DFT results

monoclinic BGa2NP2 (Cm) | SevenNet-l3i5 (machine-learned potential) | V/N: 14.2 Å^3/atom
rhombohedral OTi3 (R32) | MACE-MPA-0 (machine-learned potential) | V/N: 13.6 Å^3/atom [experiment: OTi3 (P-31c): volume = 13.72 Å³/atom (diffraction)]
tetragonal Ca2CuInO3S (P4/nmm) | MACE-MPA-0 (machine-learned potential) | lowest zone-center optical phonon frequency (negative if imaginary): -150.4 cm⁻¹
trigonal GeIn2STe2 (P3m1) | LDA (remark: doubtful: it includes the strain energy of another functional's geometry) | E_f: -0.23 eV atom⁻¹
orthorhombic HSScSe (Cmc2_1) | HSE06+D3(BJ) (remark: doubtful: the result may have an error that comes from the set-up or the analysis) | median of the energy distribution of optical transitions: 6.055 eV
trigonal BaF6Mn2 (P-31m) | PBEsol+U | net magnetic moment μ: 1.11 μ_B/atom
Hf3SnSe8 (R-3m) | HSE06+D3(BJ) | near-Fermi-level density of states (DOS, window half-width ≈ 0.4 eV): 0.122 states/eV per atom
trigonal Hg3Mg3Se4Te2 (P3m1), at 2 GPa | r²SCAN0 | V/N: 28.4 Å^3/atom
hexagonal Li2NbS4V (P-6m2), on the lattice of Li2NbVSe4 | PBEsol | elastic constant C44: 22.88 GPa | isotropic Poisson ratio (VRH): 0.167 | polycrystalline longitudinal sound velocity: 5.156 km/s | aggregate shear-wave velocity V_S: 3.261 km/s | θ_D^el: 415.1 K
orthorhombic MgPbS4Sn2 (Cmmm) | LDA | V/N: 22.5 Å^3/atom
tetragonal Co3NiSi4Zr2 (P-4m2) | LDA | θ_D^el: 571.2 K
cubic carbon disulfide (Pa-3) | HSE06+D3(BJ) | calculated lowest direct band-gap energy E_dir: 4.223 eV
Sn7S2Se2Te3 (R-3m), +1.2% biaxial strain in the (0001) plane | SG4 | energy relative to the unstrained structure: 1.695 meV per atom | direction-averaged in-plane stress σ_ip (positive for tension): 0.858 GPa
monoclinic Ag4AuCuSn4 (Pm), +0.5% biaxial strain in the (100) plane | r2SCAN | near-Fermi-level density of states (DOS, window half-width ≈ 0.2 eV): 0.296 states/eV per atom
orthorhombic Fe4Ni2PdPt (Cmmm), at 10 GPa | LDA | V/N: 11.2 Å^3/atom
orthorhombic GeNbSiZr (Pmmm) | revTPSS | near-Fermi-level density of states (DOS, window half-width ≈ 0.2 eV): 0.572 states/eV per atom | average Fermi velocity: 5.247 10⁵ m/s
monoclinic Al5As2N3 (C2) | HSE06 | calculated lowest direct band-gap energy E_dir: 1.980 eV
orthorhombic Co3HfTa2Zn6 (Cmm2) | HSE06 (remark: doubtful: it includes the strain energy of another functional's geometry) | E_f: 0.07 eV atom⁻¹
orthorhombic hafnium diarsenide (Pnma) | PBEsol | near-Fermi-level density of states (DOS, window half-width ≈ 0.4 eV): 0.154 states/eV per atom
triclinic C2Cl16Si6 (P-1) | HSE06+D3(BJ) | lowest zone-center optical phonon frequency (negative if imaginary): 27.71 cm⁻¹
hexagonal N4Ti3Y (P6_3/mmc) | BEEF-vdW | near-Fermi-level density of states (DOS, window half-width ≈ 0.4 eV): 0.379 states/eV per atom
tetragonal Be4CsSb3 (P4/mmm) | PBEsol (remark: without LO-TO splitting) | top zone-centre optical mode: 472 cm⁻¹
rhombohedral AgI5In4 (R-3m) | PBEsol | E_f: -0.49 eV atom⁻¹
trigonal copper fluorosilicate (P-31c), on the lattice of CuGeF6 | r2SCAN | mean NN distance: 1.746 Å | average nearest-neighbor distance at the 6-coordinate Si site: 1.703 Å
tetragonal Al2Ru (I4/mmm), -0.5% uniaxial strain along [001] | PBEsol | V/N: 13.6 Å^3/atom
Cs2O (Pnnm) | LDA (remark: doubtful: it includes the strain energy of another functional's geometry) | E_f: -1.20 eV atom⁻¹ [experiment: Cs2O (R-3m): formation enthalpy = -82.2 kcal/mol]
monoclinic BaIn8Pd2Rh4Sr (P2/m) | mBEEF (remark: doubtful: it includes the strain energy of another functional's geometry) | E_f: -0.50 eV atom⁻¹
rhombohedral AlBa4Zn2 (R-3m) | HSE06 | elastic constant C33: 28.44 GPa | elastic constant C44: 10.66 GPa | isotropic Poisson ratio (VRH): 0.222 | polycrystalline longitudinal sound velocity: 2.638 km/s | aggregate shear-wave velocity V_S: 1.578 km/s | θ_D^el: 151.5 K
BaIn2O4 (P21/m), +1.6% biaxial strain in the (100) plane | TPSSh | calculated lowest direct band-gap energy E_dir: 3.194 eV [experiment: unstrained BaIn2O4 (monoclinic, P21/c): band gap = 2.8 eV (powder, diffuse reflectance)]
VNO2F6 (C2/m) | DD-RSH-CAM | calculated VBM–CBM gap: 8.42 eV
monoclinic Al3CdLa4 (C2/m) | r2SCAN | V/N: 27.2 Å^3/atom
tetragonal HfPdRhZn (I-4m2) | PET-OMat-S (machine-learned potential) | lowest zone-center optical phonon frequency (negative if imaginary): 122.5 cm⁻¹